{"compound": "Pd3Co4", "space_group": "R-3m, #166", "method": "PBEsol+DMFT", "calculated VBM–CBM gap [eV]": 0.00}
{"compound": "Ga2Hf2Fe", "space_group": "P4/mbm, #127", "method": "rSCAN", "magnetization M [Bohr magnetons per atom]": 0.33}
{"compound": "PbNiK2O4", "space_group": "P2/m, #10", "system": "AFM, alternating (010) planes", "method": "HISS", "remark": "doubtful: it includes the strain energy of another functional's geometry", "relative energy E_rel (FM-initialized state taken as zero) [meV per Ni atom]": 2.79}
{"compound": "SnZrBa2O6", "space_group": "P4/mmm, #123", "method": "MACE-MPA-0 (machine-learned potential)", "average volume per atom [Å³ per atom]": 15.0}
{"compound": "AlBrF", "space_group": "P-1", "method": "GW (G0W0@PBEsol)", "calculated VBM–CBM gap [eV]": 5.04}
{"compound": "SnGeSSe", "space_group": "Pm, #6", "method": "rev-vdW-DF2", "average volume per atom [Å³ per atom]": 24.2}
{"compound": "GeClI", "space_group": "Pnma, #62", "system": "lattice parameters set to SnClI values", "method": "r2SCAN+rVV10", "calculated minimum vertical band gap [eV]": 2.454}
{"compound": "CrMn2Te6", "space_group": "C2/m, #12", "system": "lattice parameters set to V2CrTe6 values", "method": "rev-vdW-DF2", "magnetization M [Bohr magnetons per atom]": 0.85}
{"compound": "CuAuMn", "space_group": "I4mm, #107", "method": "PET-OMat-S (machine-learned potential)", "remark": "without LO-TO splitting", "highest-frequency Γ mode without LO–TO splitting [cm-1]": 207}
{"compound": "CuPd2Sb", "space_group": "Immm, #71", "method": "DFT (PBEsol)", "density of states within about 0.4 eV of the Fermi energy [states/eV per atom]": 0.446}
{"compound": "HfSrN2O8", "space_group": "P-3, #147", "method": "hybrid DFT (HSE06)", "strong-absorption edge at α = 10 × 10⁴ cm⁻¹ [eV]": 5.867, "reflectance (589 nm) [%]": 9.019, "refractive index at 589 nm": 1.858, "imaginary part of the refractive index at 589 nm": 0.000, "refractive index at 193 nm": 2.249, "imaginary part of the refractive index at 193 nm": 0.420}
{"compound": "C3H5N9", "space_group": "P-1, #2", "system": "biaxial ε∥ = -2%, (001) plane", "method": "r2SCAN+D3(BJ)", "E_strain [meV atom⁻¹]": 1.209, "mean in-plane stress (negative in compression) [GPa]": -1.033}
{"compound": "Pt4Co", "space_group": "I4/mmm, #139", "system": "biaxial ε∥ = +1.6%, (001) plane", "method": "vdW-DF-cx", "magnetization M [Bohr magnetons per atom]": 0.52}
{"compound": "hexagonal C40 titanium disilicide", "system": "+0.5% [1-100] uniaxial strain", "measured": "unstrained TiSi2 (Fddd): band gap = 0 eV (a metal, no gap)", "method": "HSEsol", "calculated VBM–CBM gap [eV]": 0.00}
{"compound": "PbCl2-type cadmium(II) fluoride", "system": "biaxial ε∥ = +1%, (010) plane", "method": "SevenNet-l3i5+D3(BJ) (machine-learned potential)", "E_strain [meV atom⁻¹]": 0.976, "mean in-plane stress (negative in compression) [GPa]": 1.247}
{"compound": "hexagonal close-packed tantalum metal", "method": "DFT (LDA)", "remark": "doubtful", "Fermi-surface average of vF [10⁵ m/s]": 4.928}